Calculated properties

formula & symmetry & case & theory & remark & highest phonon wavenumber at q = 0 (without LO–TO splitting) [cm-1] & observed \\
\hline
Ga2AlAs2Sb & P3m1 & +1.5% uniaxial strain along [11-20], other dimensions held & PET-OMat-S (machine-learned potential) & without LO-TO splitting & 316 & - \\
CoNi3GeSi3 & Pm & - & PET-OMat-S (machine-learned potential) & without LO-TO splitting & 401 & - \\
yttrium gallium aluminum nitride YGaAlN$_{3}$ & #156 & - & PET-OMat-S (machine-learned potential) & without LO-TO splitting & 742 & - \\
Sr$_{2}$SiCO$_{6}$ & #155 & +3% equibiaxial strain in (0001) & DFT-PBE & without LO-TO splitting & 1329 & - \\
InTe & Fm-3m & -2% uniaxial strain along [001] & PET-OMat-S (machine-learned potential) & without LO-TO splitting & 93 & - \\
magnesium zinc oxide MgZn$_{3}$O$_{4}$ & #121 & +1.5% (001) biaxial strain, out-of-plane dimension fixed & DFT-PBE & without LO-TO splitting & 492 & - \\
tungsten oxide WO$_{3}$ & #129 & uniaxially strained by +3% along [110] & DFT-PBE & without LO-TO splitting & 970 & - \\
PbSi2C3 & I-4m2 & - & PET-OMat-S (machine-learned potential) & without LO-TO splitting & 733 & - \\
intermetallic BaLaAg$_{10}$ & #47 & - & PET-MAD-S 1.6 (machine-learned potential) & without LO-TO splitting & 167 & - \\
cadmium zinc sulfide CdZn$_{2}$S$_{3}$ & #44 & +1% equibiaxial strain in (100) & DFT-PBE & without LO-TO splitting & 303 & - \\
trigonal BaSi$_{2}$ & #164 & [11-20]–[0001] shear strain: +3% & PBE+D3 & without LO-TO splitting & 408 & BaSi2 (orthorhombic, Pnma): highest zone-centre phonon 486 cm⁻¹ (film, Raman microscopy) \\
fluorite-type PtSn2 & Fm-3m & -1.6% biaxial strain in the (001) plane & DFT-PBE & without LO-TO splitting & 143 & - \\
B20 CoSi & - & uniaxially strained by +2% along [001] & MACE-MPA-0 (machine-learned potential) & without LO-TO splitting & 412 & unstrained CoSi (P213): highest zone-centre phonon 420 cm⁻¹ (single crystal, infrared reflectivity) \\
silver thallium iodide AgTlI$_{2}$ & #140 & +1% (001) biaxial strain, out-of-plane dimension fixed & SevenNet-0 (machine-learned potential) & without LO-TO splitting & 103 & - \\
gallium nitride GaN & #216 & using the FeN cell parameters & DFT-PBEsol & doubtful; without LO-TO splitting & 723 & unstrained GaN (P63mc): highest zone-centre phonon 692 cm⁻¹ (300 K, inelastic x-ray scattering) \\
intermetallic MgCu$_{2}$ & #227 & at p = 20 GPa & SevenNet-l3i5 (machine-learned potential) & without LO-TO splitting & 413 & - \\